Computed values

When CaTiO3 (P4mm) (on the lattice of PbTiO3) is calculated with DFT (PBEsol) (remark: without LO-TO splitting), the highest zone-center phonon is 670 cm⁻¹. We ran DFT (PBEsol) on Bi2WO6 (Aea2) (remark: doubtful) and found that its electron effective mass is 1.34 electron masses. When Sn2GeTe3 (P-3m1) (-1% biaxial strain in the (0001) plane) is calculated with MACE-MPA-0 (machine-learned potential), the energy relative to the unstrained cell is 1.043 meV/atom and the mean in-plane stress, positive in tension is -0.549 GPa. We ran PBE+U on K2AgFeF6 (Fm-3m) (+2% uniaxial strain along [111]) (remark: not the ground state; doubtful) and found that its hole mass (harmonic mean over directions) is 1.714 m_e. When In (R-3m) is calculated with DFT (PBEsol) (remark: doubtful), the mean distance from the In site to its 6 nearest neighbours is 3.260 Å. When PFeO3 (P4mm) (at 5 GPa) is calculated with LDA+U, the magnetic moment is 1.00 μB per atom. When β-Sn3N4 (P63/m) (+3% biaxial strain in the (0001) plane, other dimensions held) is calculated with PET-MAD-S 1.6 (machine-learned potential), the energy relative to the unstrained cell is 23.77 meV/atom and the mean in-plane stress, positive in tension is 7.339 GPa. When GeO2 (I-4m2) is calculated with DFT-LDA, the volume is 16.2 Å³ per atom. Experimentally, GeO2 (P42/mnm) has a volume of 9.23 Å³/atom (diffraction). We ran MACE-MPA-0 (machine-learned potential) on B2Al2N3P (Pm) and found that its bulk modulus is 156 GPa. When HfZrGe2O8 (I-4m2) is calculated with DFT (PBE), the electron effective mass is 0.48 electron masses. We ran PET-OMAD-S (machine-learned potential) on a nanosheet of MoSeTe (+1.2% uniaxial strain in its plane, at right angles to a shortest lattice vector) and found that its energy relative to the unstrained cell is 1.316 meV/atom and its uniaxial stress, positive in tension is 1.062 N/m. We ran DFT (r2SCAN) on TiSi2 (Fm-3m) and found that its density of states at the Fermi level is 1.296 states/eV per atom and its mean Fermi velocity is 3.359 10⁵ m/s. We ran DFT (PBEsol) on K3RbSeTe4 (Imm2) and found that its volume is 40.9 Å³ per atom. When Ga6P5As (R3) is calculated with HSE06@PBE, the theoretical band gap is 1.87 eV. When ScInAlN3 (P3m1) is calculated with MACE-MPA-0+D3(BJ) (machine-learned potential), the elastic constant C44 is 111.8 GPa, the Poisson's ratio (Hill average) is 0.270, the longitudinal speed of sound in a polycrystal is 8.045 km/s, the transverse speed of sound in a polycrystal is 4.519 km/s and the elastic Debye temperature is 678.9 K. When PtAl2 (I4/mmm) is calculated with DFT (r2SCAN), the density of states within about 0.2 eV of the Fermi level is 0.224 states/eV per atom and the mean Fermi velocity is 9.913 10⁵ m/s. We ran DFT (PBE) on Ge2NI (Pmn21) and found that its hole mass (harmonic mean over directions) is 0.361 m_e. When Nb3CP2 (P-3m1) is calculated with MACE-MPA-0 (machine-learned potential), the formation energy is -0.57 eV per atom. When KNa3Ga6 (I4mm) (+3% biaxial strain in the (001) plane) is calculated with DFT-LDA, the volume is 24.0 Å³ per atom. We ran DFT-LDA on 4H-SiC (P63mc) (-1.5% biaxial strain in the (0001) plane) and found that its energy relative to the unstrained cell is 9.435 meV/atom and its mean in-plane stress, positive in tension is -9.862 GPa. We ran SevenNet-l3i5 (machine-learned potential) on CuZnSi2O6 (R3) and found that its lowest optical phonon at the zone centre (negative if imaginary) is 130.0 cm⁻¹. When WSTe (R3m) is calculated with optB88-vdW, the formation energy is -0.43 eV per atom. We ran MACE-MPA-0 (machine-learned potential) on TaMoPt2 (Pmm2) and found that its shear modulus (Hill average) is 97.05 GPa, its Young's modulus (Hill average) is 258.3 GPa, its Poisson's ratio (Hill average) is 0.331, its longitudinal speed of sound in a polycrystal is 4.678 km/s, its transverse speed of sound in a polycrystal is 2.353 km/s and its elastic Debye temperature is 313.1 K. We ran DFT (PBEsol) on MnCoGeSi (P21) (+2% biaxial strain in the (001) plane) and found that its volume is 11.9 Å³ per atom.